Computed values

| Compound | Symmetry | Functional | Remark | Result | lab value |
|---|---|---|---|---|---|
| Ho2Au2In | P4/mbm | r²SCAN | - | n(Ho 5d) per atom summed over filled states 2.2; band center ε_5d − EF of occupied Ho states -2.74 eV; n(Au 5d) per atom summed over filled states 9.5; band center ε_5d − EF of occupied Au states -5.27 eV; n(In 5s) per atom summed over filled states 1.2; band center ε_5s − EF of occupied In states -5.61 eV | - |
| AgAs2AuCs4 | C2/m, no. 12 | r²SCAN+rVV10 | - | average net Bader charge per Cs atom 0.70 e; average net Bader charge per Ag atom -0.19 e; average net Bader charge per Au atom -0.57 e; average net Bader charge per As atom -1.02 e | - |
| NbRh5Si | P4/mmm, no. 123 | r²SCAN | - | worst-axis resistivity scaling figure of merit ρ0 × λ 11.5 ×10⁻¹⁶ Ω m² | - |
| IrPdSc2 | Fm-3m, no. 225 | r²SCAN | metallic, and in good metals electrons carry most of the heat | ratio of bulk to shear moduli (K/G) 3.07; longitudinal acoustic velocity 4.77 km/s; speed of sound (transverse waves) 2.28 km/s; mean acoustic wave velocity 2.56 km/s; θD 295 K; glass limit of κ_lat 0.78 W m-1 K-1 | - |
| CoInO6Te | P312, no. 149 | r²SCAN+U | - | ratio of bulk to shear moduli (K/G) 1.99; longitudinal acoustic velocity 6.82 km/s; speed of sound (transverse waves) 3.74 km/s; mean acoustic wave velocity 4.17 km/s; θD 557 K; glass limit of κ_lat 1.6 W m-1 K-1 | - |
| Li4AlNbO6 | C2 | r²SCAN | - | principal component of the electric field gradient at the aluminum site -0.169 ×10²¹ V/m²; EFG asymmetry parameter η at the Al site 0.46; unsigned quadrupole coupling constant (QCC) of Al 0.599 MHz; highest zero-field quadrupole resonance frequency of the Al nuclei 0.173 MHz; principal component of the electric field gradient at the niobium site 4.52 ×10²¹ V/m²; EFG asymmetry parameter η at the Nb site 0.30 | - |
| CuFeZn4 | Cmmm, no. 65 | r²SCAN | - | interband contribution to ε2 at 3 eV 17; interband contribution to ε2 at 5 eV 7.6 | - |
| La3Ni | Pnma, no. 62 | r²SCAN | - | interband contribution to ε2 at 3 eV 11; interband contribution to ε2 at 5 eV 4.5 | - |
| BiRh2SnSr | P4/nmm, no. 129 | r²SCAN | - | principal component of the electric field gradient at the strontium site 0.85 ×10²¹ V/m²; EFG asymmetry parameter η at the Sr site 0.00; unsigned quadrupole coupling constant (QCC) of Sr 6.30 MHz; highest zero-field quadrupole resonance frequency of the Sr nuclei 1.05 MHz; principal component of the electric field gradient at the tin site -11.4 ×10²¹ V/m²; EFG asymmetry parameter η at the Sn site 0.00 | - |
| Cl8Fe2KNa | C2/m, no. 12 | r²SCAN+U+rVV10 | - | maximum local spin magnetic moment μ_spin within a sphere 3.90 μ_B | - |
| AgCl6RbSc | C2, no. 5 | r²SCAN+rVV10 | - | E above hull 62 meV/atom; cohesive energy per atom 3.60 eV atom⁻¹; ρ_calc 2.80 g/cm3 | - |
| AgO6TaW | P-31c, no. 163 | r²SCAN | - | average Bader volume per Ag atom 18.3 Å³; average Bader volume per Ta atom 9.2 Å³; average Bader volume per W atom 8.7 Å³; average Bader volume per O atom 13.8 Å³ | - |
| AgAu3Sr2 | Cm, no. 8 | r²SCAN | - | principal component of the electric field gradient at the silver site 6.92 ×10²¹ V/m²; EFG asymmetry parameter η at the Ag site 0.20 | - |
| Gd8O8Pb3 | C2/m, no. 12 | r²SCAN | - | N(EF) including spin-orbit coupling 0.07 per eV per atom | - |
| K3Na2TlF9 | P-3m1 | r²SCAN | - | average net Bader charge per K atom 0.91 e; average net Bader charge per Na atom 0.89 e; average net Bader charge per Tl atom 1.94 e; average net Bader charge per F atom -0.72 e | - |
| InPd2Zn | P4/mmm, no. 123 | r²SCAN | - | calculated E_gap 0.0 eV | - |
| CoHf2Mo | P4/mmm, no. 123 | r²SCAN | - | average Bader volume per Hf atom 14.5 Å³; average Bader volume per Mo atom 20.7 Å³; average Bader volume per Co atom 18.0 Å³ | - |
| Ca3Cr3O16P4 | P-1, no. 2 | r²SCAN+U | - | average volume per atom 13 Å³/atom | volume 12.71 Å³/atom (diffraction) |
| Ra3MnO5 | I4/mcm | r²SCAN+U | - | E above hull 34 meV/atom; ρ_calc 7.98 g/cm3; formation energy E_f calculated with spin–orbit coupling (SOC) -2.512 eV atom⁻¹ | - |
| Sc2MgInC | P4/mmm | r²SCAN | - | average Bader volume per Sc atom 11.9 Å³; average Bader volume per Mg atom 6.2 Å³; average Bader volume per In atom 41.0 Å³; average Bader volume per C atom 20.7 Å³ | - |
| Pt2RhSe6 | C2/m, no. 12 | r²SCAN+rVV10 | - | plasma frequency ωp 3.04 eV; root mean square (RMS) electron velocity on the Fermi surface 5.99 ×10⁵ m/s; bulk resistivity × electron mean free path 33.9 ×10⁻¹⁶ Ω m²; lowest plasma frequency ωp 2.43 eV; ħω_p (max) 3.60 eV; ρ × λ (best axis) 23.8 ×10⁻¹⁶ Ω m² | - |
| Fe4NiPt5 | P4/mmm, no. 123 | r²SCAN | - | logarithmic derivative of the magnetic moment with respect to volume 0.46; modulus of hydrostatic compression 220 GPa | - |
| AlFe2Si | P4/mmm, no. 123 | r²SCAN | - | interband contribution to ε2 at 3 eV 14; interband contribution to ε2 at 5 eV 6.8 | - |
| Ba4RhRe2O12 | R3m | r²SCAN | - | worst-axis resistivity scaling figure of merit ρ0 × λ 346 ×10⁻¹⁶ Ω m²; current spin polarization 100 % | - |
| Y3Au2Ga9 | Immm | r²SCAN | - | n(Y 4d) per atom summed over filled states 2.2; band center ε_4d − EF of occupied Y states -2.64 eV; n(Au 5d) per atom summed over filled states 9.5; band center ε_5d − EF of occupied Au states -5.69 eV; n(Ga 4s) per atom summed over filled states 1.1; band center ε_4s − EF of occupied Ga states -7.04 eV | - |
| NiInPuO6 | P-31c | r²SCAN+U | - | maximum local spin magnetic moment μ_spin within a sphere 1.67 μ_B | - |
| La2PdSi3 | Imm2 | r²SCAN | - | formation energy per atom -0.9 eV atom⁻¹ | - |
| K3O9Os2Y | P-3m1, no. 164 | HSE | - | max. abs. magnetic moment per Os atom (within atomic spheres) 0.71 μ_B | - |
| Ni2BeSi2 | P-3m1 | r²SCAN | - | ε1 at 633 nm 5.9; ε2 at 633 nm 12 | - |
| HgInSr3 | Cmcm, no. 63 | r²SCAN | - | formation energy per atom -0.5 eV atom⁻¹ | - |
| Au3NiSn4Sr2 | P-4m2, no. 115 | r²SCAN | - | formation energy per atom -0.5 eV atom⁻¹ | - |
| La2RhGa3 | Cm | r²SCAN | - | R at λ = 450 nm 53 %; R at λ = 550 nm 54 %; R at λ = 633 nm 55 %; R at λ = 650 nm 55 % | - |